AgInSiSe4 (I-4) | r²SCAN+rVV10 | volume per atom: 25.4 Å³ per atom
Y2Zn17 (R-3m) | DFT (r2SCAN) | volume per atom: 15.4 Å³ per atom; vs experimental value: volume 16.07 Å³/atom (diffraction)
Sn3SbAs2 (P-3m1) | r²SCAN+rVV10 | volume per atom: 25.1 Å³ per atom
Sc4S3 (R-3m) | DFT (r2SCAN) | volume per atom: 19.0 Å³ per atom
BiCl3 (R-3c) | DFT (r2SCAN) | volume per atom: 29.8 Å³ per atom; vs experimental value: BiCl3 (Pna21): volume 27.58 Å³/atom (diffraction)
InGa5N6 (R3) | hybrid DFT (HSE06) | volume per atom: 12.0 Å³ per atom
In3Sn (Pm-3m) | r²SCAN+rVV10 | volume per atom: 26.0 Å³ per atom
ordered InSe0.5S0.5 (Cc) | r²SCAN+rVV10 | volume per atom: 25.5 Å³ per atom
NiPtO3 (C2/m) | r²SCAN+U | volume per atom: 11.2 Å³ per atom
CrBS3 (R-3c) | r²SCAN+rVV10 | volume per atom: 16.0 Å³ per atom
MgIn2S4 (R-3m) | r²SCAN+rVV10 | volume per atom: 21.2 Å³ per atom; vs experimental value: MgIn2S4 (Fd-3m): volume 21.80 Å³/atom (diffraction)
K3CuO2 (P4_12_12) | r²SCAN+U | volume per atom: 20.1 Å³ per atom
CuHg2GaTe4 (Pmn2_1) | r²SCAN+rVV10 | volume per atom: 30.6 Å³ per atom
Ti4GeB4N (P63/mmc) | DFT (r2SCAN) | volume per atom: 10.2 Å³ per atom
Ir8Si5 (Pm-3m) | DFT (r2SCAN) | volume per atom: 14.1 Å³ per atom
CaLu3AlSiO9 (P2_1/c) | DFT (r2SCAN) | volume per atom: 13.0 Å³ per atom
Cs2PbSi (I-4c2) | DFT (r2SCAN) | volume per atom: 43.8 Å³ per atom
Rb6Ag3O2 (P321) | r²SCAN+rVV10 | volume per atom: 30.1 Å³ per atom
PbSn2As2 (R-3m) | vdW-DF3-opt2 | volume per atom: 26.9 Å³ per atom
Tl2Sb2O(PO4)2 (P2_1/c) | DFT (r2SCAN) | volume per atom: 18.1 Å³ per atom
RuOsB2 (P-6m2) | DFT (r2SCAN) | volume per atom: 10.2 Å³ per atom
AcPb3 (Pm-3m) | DFT (r2SCAN) | volume per atom: 32.2 Å³ per atom
Tb3Ge2ReO12 (C2/c) | DFT (r2SCAN) | volume per atom: 12.0 Å³ per atom
CuAuHg (F-43m) | r²SCAN+rVV10 | volume per atom: 18.5 Å³ per atom
CdNiPtO4 (P4_122) | r²SCAN+U | volume per atom: 12.1 Å³ per atom
Mg6NiO8 (Fm-3m) | r²SCAN+U | volume per atom: 9.6 Å³ per atom
ZrMoGe (Cmce) | DFT (r2SCAN) | volume per atom: 17.7 Å³ per atom
Na3TaO4 (P2/c) | r²SCAN+rVV10 | volume per atom: 11.9 Å³ per atom
Ca3Zn3Sb4 (I-43d) | DFT (r2SCAN) | volume per atom: 24.6 Å³ per atom
CsMnP (P4/nmm) | r²SCAN+rVV10 | volume per atom: 26.3 Å³ per atom; vs experimental value: volume 26.67 Å³/atom (diffraction)
LaNb7O19 (P321) | hybrid DFT (HSE06) | volume per atom: 12.5 Å³ per atom; vs experimental value: volume 12.58 Å³/atom (diffraction)
V2Mo6MnFe (R3m) | DFT (r2SCAN) | volume per atom: 14.7 Å³ per atom